Calculated properties

Calculations on Pb₂H₂O₂ClBr [P3m1, no. 156] with r²SCAN yield a mean electron effective mass of 0.55 electron masses.
Calculations on CaSn₂Sb [P4/mmm, no. 123] (-3% biaxial strain in the (001) plane) with PET-OMat-S (machine-learned potential) yield a lowest optical phonon at the zone centre (negative if imaginary) of 42.94 cm⁻¹.
With GGA-PBEsol, we obtain for Bi2ScAlO6 [R-3] a mean electron effective mass of 0.52 electron masses.
With GGA-PBEsol, we obtain for HfTi₂GeO₈ [P2/m, no. 10] a volume of 10.6 Å³ per atom.
With HSE, we obtain for Au₄CuSi [P4/mmm, no. 123] a calculated band gap of 0.00 eV.
With LDA, we obtain for TiAgAl₂ [P6̄m2, no. 187] a formation energy of -0.25 eV per atom.
With GW (G₀W₀@HSE06), we obtain for SnSiO₃ [R3̄, no. 148] (on the lattice of ZnSiO3) (remark: doubtful: a control may not isolate what it is meant to, or may not be quite as described) a calculated smallest direct gap of 2.008 eV.
Calculations on Tl2SiCl6 [Fm-3m] with HSE yield a calculated band gap of 4.51 eV.
Calculations on Sr₃AsBr₃ [Pm3̄m, no. 221] (on the lattice of Sr3SbBr3) with HSE yield a calculated band gap of 2.30 eV.
Calculations on Ag₂CaSnCl₆ [R3, no. 146] with r²SCAN yield a mean electron effective mass of 2.14 electron masses.
With r²SCAN, we obtain for La₂SeO₅ [Aem2, no. 39] (remark: without LO-TO splitting) a highest zone-center phonon frequency of 818 cm⁻¹.
Calculations on SrBiAsO₆ [P312, no. 149] (+2.4% biaxial strain in the (0001) plane, other dimensions held) with PET-OMAD-S (machine-learned potential) yield a lowest optical phonon at the zone centre (negative if imaginary) of 109.5 cm⁻¹.
With mBJ, we obtain for GaAl₂BN₄ [I4̄2m, no. 121] a hole mass (harmonic mean over directions) of 0.684 m_e.
With PET-MAD-S 1.6 (machine-learned potential), we obtain for Ti₃Pd₅ [P4/mmm, no. 123] a volume of 15.4 Å³ per atom.
With SevenNet-0 (machine-learned potential), we obtain for SrLu₂S₂H₄ [I4/mmm, no. 139] a lowest optical phonon at the zone centre (negative if imaginary) of 55.11 cm⁻¹.
Calculations on Lu₂ZrIn [P4/mmm, no. 123] (on the lattice of Sc2ZrIn) with HSE yield a lowest optical phonon at the zone centre (negative if imaginary) of 92.52 cm⁻¹.
With optB88-vdW, we obtain for ScSb3STe5 [R3m] a formation energy of -0.47 eV per atom.
Calculations on Cs₂YLuS₄ [P3̄m1, no. 164] with r²SCAN yield a static dielectric constant of 11.4.
Calculations on MoCoRh₅Ga [Pmmm, no. 47] with GGA-PBEsol (remark: without LO-TO splitting) yield a highest zone-center phonon frequency of 255 cm⁻¹.
Measurements on SiO2 (P3221) find a highest zone-centre phonon of 1157 cm⁻¹ (1.5 K, infrared reflectivity fit). With rigid-ion Morse (force field), we obtain for alpha-quartz SiO2 [P3221] (remark: without LO-TO splitting) a highest zone-center phonon frequency of 1052 cm⁻¹.
Calculations on Nb₂FePtSn₂ [I4̄2d, no. 122] (+3% biaxial strain in the (100) plane) with GGA-PBEsol yield a volume of 19.2 Å³ per atom.
Calculations on KRbSrZn₂Se₄ [Cm, no. 8] with SevenNet-l3i5+D3(BJ) (machine-learned potential) yield a formation energy of -1.20 eV per atom.
With HSEsol+SOC, we obtain for Y₂AuCu [Amm2, no. 38] a calculated band gap of 0.00 eV.
Calculations on TiB₃ [C2/m, no. 12] with GGA-PBEsol yield a density of states within about 0.2 eV of the Fermi level of 0.205 states/eV per atom.
With r2SCAN+D3(BJ), we obtain for Ga₂S₂BrI [Pmm2, no. 25] (remark: doubtful) a hole mass (harmonic mean over directions) of 0.471 m_e.
With GGA-PBEsol, we obtain for Co₅Li [P4/mmm, no. 123] a density of states within about 0.2 eV of the Fermi level of 0.983 states/eV per atom, a spin polarisation near the Fermi level of -67.20 %, a shear modulus (Hill average) of 72.86 GPa, a Young's modulus (Hill average) of 186.0 GPa, an elastic constant C11 of 318.6 GPa and an elastic constant C12 of 42.39 GPa.
With HSE, we obtain for BaPtSn₃ [I4mm, no. 107] a volume of 26.9 Å³ per atom.
Calculations on Ni₃Cu₂Ge [Cmmm, no. 65] with HSEsol yield a volume of 11.0 Å³ per atom.
With GGA-PBEsol, we obtain for Sc₂S₃ [R3̄, no. 148] a lowest optical phonon at the zone centre (negative if imaginary) of 124.0 cm⁻¹, a mean lattice thermal conductivity at 300 K of 5.275 W/(m K), a lattice thermal conductivity across the c axis at 300 K of 5.856 W/(m K), a lattice thermal conductivity along the c axis at 300 K of 4.114 W/(m K) and a mean lattice thermal conductivity at 300 K with a single isotope of each element of 5.288 W/(m K).
Calculations on Ga3Al2P2Sb3 [R3m] with optB88-vdW (remark: doubtful: the gap is so narrow that the bands may be crossed or inverted) yield a calculated smallest direct gap of 0.019 eV.
Calculations on ZrMoSe₄ [P6̄m2, no. 187] with r2SCAN+rVV10 yield a formation energy of -1.00 eV per atom.
Calculations on In₃AlN₃Sb [Cm, no. 8] with revTPSS yield a density of states within about 0.2 eV of the Fermi level of 0.050 states/eV per atom.